When GaAl$_{3}$SiO$_{8}$ (Cm) is calculated with DFT (r2SCAN), the average volume per atom is 10 Å3/atom.

When SrCaZn4Bi4 (C2/m) is calculated with SevenNet-l3i5 (machine-learned potential), the average volume per atom is 29 Å3/atom.

We ran r2SCAN+rVV10+SOC on IrTaTi$_{2}$ (P4$_{2}$/mmc) and found that its average volume per atom is 16 Å3/atom.

We ran PET-OMat-S+D3(BJ) (machine-learned potential) on chalcostibite CuSbS2 (Pnma) (-0.8% biaxial strain in the (001) plane) and found that its average volume per atom is 20 Å3/atom. In the lab, unstrained CuSbS2 (Pnma) shows a volume of 20.69 Å³/atom (diffraction).

When Sn$_{2}$Nb (I4/mcm) is calculated with DFT (PBEsol), the average volume per atom is 22 Å3/atom. In the lab, Sn2Nb (Fddd) shows a volume of 22.19 Å³/atom (diffraction).

When Ga$_{4}$P$_{2}$AsSb (P3m1) is calculated with DFT (PBEsol), the average volume per atom is 23 Å3/atom.

We ran DFT (PBEsol) on CdZn$_{2}$Mg$_{2}$O$_{5}$ (Cm) and found that its average volume per atom is 13 Å3/atom.

We ran DFT (PBEsol) on C54 titanium disilicide ((010) biaxial strain, ε = +1%) and found that its average volume per atom is 14 Å3/atom. As measured, unstrained TiSi2 (Fddd) has a volume of 14.14 Å³/atom (diffraction).

We ran PET-OMat-S (machine-learned potential) on AuGeAs (P3m1) (remark: doubtful: it relaxed to a cell whose proportions differ from the given one's by over 8%) and found that its average volume per atom is 20 Å3/atom.

We ran PBEsol+D3(BJ) on Ag$_{3}$SO$_{4}$F (P$\bar{4}$3m) and found that its average volume per atom is 13 Å3/atom.

We ran MACE-MPA-0 (machine-learned potential) on Nb$_{2}$VZr (Imm2) and found that its average volume per atom is 18 Å3/atom.

We ran DFT (r2SCAN) on Al$_{4}$Pd$_{2}$Ir (Cmmm) and found that its average volume per atom is 15 Å3/atom.